When Ni3SrCs4F12 (R-3m) is calculated with r2SCAN meta-GGA, the total magnetic moment per atom is 0.30 μB/atom.
When TmCd (Pm-3m) (on the lattice of TmZn) is calculated with DFT (PBEsol), the total magnetic moment per atom is 0.64 μB/atom.
When Bi3Mn2Sb3O14 (R-3m) is calculated with r2SCAN meta-GGA, the total magnetic moment per atom is 0.00 μB/atom.
When Mn5SbCo2O12 (C2/m) is calculated with PBE+U, the total magnetic moment per atom is 1.20 μB/atom.
When Fe3Mo3N (Fd-3m) is calculated with DFT (PBE) (remark: not the ground state; doubtful: the run may have ended in a false, metastable or unconverged electronic or spin state), the total magnetic moment per atom is 0.14 μB/atom.
When RbFeCl3 (P63/mmc) (-2% biaxial strain in the (0001) plane) is calculated with HSEsol, the total magnetic moment per atom is 0.80 μB/atom.
When Ni4SiPd3 (Pm) is calculated with DFT (PBE), the total magnetic moment per atom is 0.14 μB/atom.
When G-phase Co16Hf6Si7 is calculated with DFT (PBE), the total magnetic moment per atom is 0.00 μB/atom.
We ran TPSS on ZrFeH2 (Cmmm) and found that its total magnetic moment per atom is 0.23 μB/atom.
When FeNi (C2/m) (uniaxial [001] strain of +1.6%) is calculated with DFT (PBEsol), the total magnetic moment per atom is 1.63 μB/atom. In the lab, unstrained Fe0.5Ni0.5 (alloy, Fm-3m) shows a saturation moment per atom of 1.56 μB (single crystal, 300 K, disordered, volume magnetization).
When Cr2ZrCN2 (I4mm) is calculated with DFT-LDA, the total magnetic moment per atom is 0.67 μB/atom.
We ran DFT (PBEsol) on NiPtCoFe (Pmmm) (uniaxial [010] strain of -1.5%) and found that its total magnetic moment per atom is 1.38 μB/atom. In experiments on unstrained NiPtCoFe (alloy, Fm-3m), the saturation moment per atom is 1.452 μB (50 K, isothermal magnetization).
When CoPd (R-3m) is calculated with r²SCAN+rVV10, the total magnetic moment per atom is 1.14 μB/atom. When CoPd (phase not stated) is measured, the saturation moment per atom is 1.16 μB.
When Co2BiAsO6 (Cmcm) is calculated with r2SCAN meta-GGA, the total magnetic moment per atom is 0.00 μB/atom.
When a two-dimensional structure of VTe2 (keeping the CrTe2 lattice) is calculated with DFT-LDA, the total magnetic moment per atom is 0.15 μB/atom.
We ran DFT (PBEsol) on TaVO4 (I-4m2) ((110) in-plane biaxial strain of -3%) and found that its total magnetic moment per atom is 0.32 μB/atom.